When BaCdAsH [P4/nmm, No. 129] is calculated with PET-MAD-S 1.6 (machine-learned potential), the Hill-averaged shear modulus G_H is 24.84 GPa, the E_VRH is 60.92 GPa, the elastic tensor component C11 is 93.79 GPa, the elastic tensor component C12 is 14.10 GPa, the elastic tensor component C13 is 22.85 GPa and the elastic tensor component C33 is 43.43 GPa.
We ran r2SCAN meta-GGA on MgAg2GeS4 [I-42m, No. 121] and found that its atomic volume is 22.4 Å^3/atom.
We ran r2SCAN meta-GGA on magnesium titanium oxide (MgTi2O5) [Cmcm, No. 63] (fixed MgCr2O5 cell) and found that its mean nearest-neighbour distance is 1.885 Å and its mean first-shell distance at the Ti site is 1.787 Å.
When Ga3Al2N2P3 [I-4m2, No. 119] is calculated with PET-MAD-S 1.6 (machine-learned potential), the atomic volume is 16.0 Å^3/atom.
We ran PET-OMat-S (machine-learned potential) on Hg2Mg3S2Te3 [R3m] and found that its bulk elastic modulus is 38 GPa.
When tantalum iron cobalt silicide (TaFeCoSi) [F-43m, No. 216] is calculated with PET-OMat-S (machine-learned potential), the Hill-averaged shear modulus G_H is 111.1 GPa, the E_VRH is 286.4 GPa, the elastic tensor component C11 is 398.4 GPa, the elastic tensor component C12 is 140.1 GPa, the elastic tensor component C44 is 100.5 GPa and the ν_VRH is 0.289.
When lithium scandium niobium oxide (LiSc2NbO6) [R3, No. 146] is calculated with MACE-MPA-0 (machine-learned potential), the lowest optical-branch frequency at the BZ center (negative for an imaginary mode) is 133.2 cm⁻¹.
We ran DFT (PBEsol) on niobium vanadium boride (NbVB8) [C2/m, No. 12] and found that its lowest optical-branch frequency at the BZ center (negative for an imaginary mode) is 233.9 cm⁻¹.
We ran DFT (PBEsol) on the La-Pt compound LaPt3 [Pm-3m, No. 221] (fixed LaSn3 cell) and found that its density of states within about 0.2 eV of the Fermi energy is 0.929 states/eV per atom, its directionally averaged bare plasma frequency is 3.936 eV and its direction-averaged ρλ is 16.76 10⁻¹⁶ Ω m².
We ran MACE-MPA-0 (machine-learned potential) on thulium silver selenide (TmAgSe2) [P-42_1m, No. 113] and found that its atomic volume is 24.1 Å^3/atom.
We ran HSE06 hybrid DFT on the Mg-La-Sc-Cd compound MgLaScCd [F-43m, No. 216] and found that its formation energy from the elements is -0.21 eV/atom.
We ran HSE06 hybrid DFT on BaSrSnO4 [Cmcm] and found that its a is 5.805 Å, its unit-cell edge length b is 12.93 Å, its lattice parameter c is 5.809 Å, its mass density is 6.210 g/cm^3 and its mean nearest-neighbour distance is 2.186 Å.
We ran HSE06 hybrid DFT on titanium zinc aluminum nitride (Ti4ZnAlN2) [P-6m2, No. 187] and found that its formation energy from the elements is -1.20 eV/atom.
We ran DFT (PBEsol) on lanthanum scandium sulfide (LaScS2) [R-3m, No. 166] and found that its Debye characteristic temperature from elastic data is 377.4 K.
When Sc2SbSe [P4/mmm, No. 123] (fixed In2SbSe cell) is calculated with SCAN, the theoretical band gap E_g is 0.00 eV.
When In6N3PAs2 [P31m, No. 157] (P = 2 GPa) is calculated with r²SCAN+D3(BJ)-ATM, the atomic volume is 20.4 Å^3/atom.
We ran DFT (PBEsol) on manganese tin nitride (MnSnN2) [I-42d, No. 122] (remark: not the ground state) and found that its lowest optical-branch frequency at the BZ center (negative for an imaginary mode) is 132.8 cm⁻¹.
We ran r2SCAN meta-GGA on gallium aluminum phosphide (GaAl4P5) [Imm2, No. 44] and found that its mass density is 2.693 g/cm^3, its mean nearest-neighbour distance is 2.369 Å, its a is 3.873 Å, its unit-cell edge length b is 19.35 Å, its lattice parameter c is 5.471 Å and its avg. NN distance at the P site (4 neighbors) is 2.370 Å.
When NbCoRuSi2 [I-4m2] (on the lattice of NbCoNiSi2) is calculated with DFT (PBEsol), the lowest optical-branch frequency at the BZ center (negative for an imaginary mode) is 151.5 cm⁻¹.
When CoC2N2S2 [C2/m] is calculated with r²SCAN+rVV10 (remark: without LO-TO splitting), the top zone-centre optical mode is 2172 cm⁻¹.
When LuCoPO [P4/nmm, No. 129] (-1.5% biaxial strain parallel to (001)) is calculated with r²SCAN+rVV10, the atomic volume is 13.4 Å^3/atom.
When L12 Ni3Sn [Pm-3m, No. 221] (+3% biaxial strain parallel to (001)) is calculated with r2SCAN meta-GGA, the atomic volume is 12.9 Å^3/atom. When unstrained Ni3Sn (Pm-3m) is measured, the volume is 13.03 Å³/atom (diffraction).
We ran MACE-MPA-0 (machine-learned potential) on mercury selenide (HgSe) [P4_2/mnm, No. 136] and found that its atomic volume is 32.8 Å^3/atom. In experiments on HgSe (F-43m), the volume is 27.98 Å³/atom (diffraction).
When calcium gold nitride (Ca2AuN) [R-3m, No. 166] is calculated with DFT (PBEsol) (remark: doubtful), the directionally averaged hole effective mass (harmonic mean) is 2.065 m_e.